Computed values

Formula	Space group	System	Method	Remark	Result	experimental value
Ba2PbS3	P-3m1	-	PET-MAD-S 1.6 (machine-learned potential)	-	elastic constant C44 36.68 GPa; Voigt-Reuss-Hill Poisson ratio ν_VRH 0.255; longitudinal acoustic velocity (polycrystalline average) 3.951 km/s; shear sound speed (polycrystalline) 2.265 km/s; Debye temperature from elastic constants 238.8 K	-
ordered In0.75Al0.25Sb	R3m	-	hybrid DFT (HSE06)	-	crystallographic density Dx 5.307 g/cm3; average nearest-neighbor distance 2.768 Å; lattice parameter along the a axis 4.561 Å; unit-cell parameter c 44.73 Å; average distance from the Sb site to its 4 nearest neighbors 2.795 Å	-
ordered Ga0.8In0.2Sb	Imm2	-	DFT (r2SCAN)	doubtful: the gap is so narrow that the bands may be inverted	conduction-band effective mass 0.02 mₑ	-
Ti2RuZn	P4/mmm	+2% uniaxial strain along [001]	MS1	-	average DOS within approximately ±0.2 eV of the Fermi level 0.391 states/eV per atom; Fermi velocity averaged over the Fermi surface 3.082 10⁵ m/s; strain energy 1.840 meV/atom; uniaxial stress (+ tensile, − compressive) 2.153 GPa	-
YBiCu2O4	P-3m1	1/1 SL	hybrid DFT (HSE06)	-	median optical transition energy 7.184 eV	-
ScNb2Pt6Ni3	C2/m	-	SevenNet-l3i5 (machine-learned potential)	-	Hill-averaged shear modulus GH 55.16 GPa; polycrystalline Young's modulus (Hill) 151.9 GPa; highest zone-center phonon frequency of the computed cell 240.5 1/cm; ΔE_mix vs. P4/mmm ScPt2Ni and P4/mmm NbPt2Ni -23.64 meV/atom; Voigt-Reuss-Hill Poisson ratio ν_VRH 0.377; longitudinal acoustic velocity (polycrystalline average) 4.390 km/s	-
TiCuAg	P63/mmc	-	DFT (r2SCAN)	-	mean atomic volume 15 Å³/atom	-
GaBAs2	R3m	-	M08-SO	-	calculated Eg (direct) 3.264 eV	-
AlVO4	F-43m	-1% (001) biaxial strain	DFT-PBEsol	-	strain energy 1.011 meV/atom; average in-plane stress (tensile positive) -0.708 GPa	-
ordered ZnS0.5Se0.5	I-42d	-0.5% (110) biaxial strain	DFT-PBEsol	-	mean atomic volume 21 Å³/atom	-
ordered Ba0.5Ca0.5Si2	P-3m1	-	DFT (r2SCAN)	-	mean atomic volume 23 Å³/atom	-
CsVCl6	F-43m	-	hybrid DFT (HSE06)	doubtful: two programs disagree under PBEsol	mean atomic volume 35 Å³/atom	-
TaNbCo3Ni	R3m	-	DFT-PBEsol	-	average DOS within approximately ±0.2 eV of the Fermi level 1.355 states/eV per atom	-
Ga2Te5	I4/m	[001]–[110] shear strain: +3.6%	DD-PBE0+SOC	-	calculated energy band gap 1.3 eV	Ga2Te5 (I4/m): smallest direct gap 1.36 eV (film, optical absorption corrected for scattering)
GaInAsSb	Pmm2	-	DFT-PBEsol	without LO-TO splitting	highest phonon wavenumber at q = 0 (without LO–TO splitting) 221 1/cm	-
AgMgBO3	P-1	-	DD-r²SCANH	-	calculated energy band gap 4.3 eV	-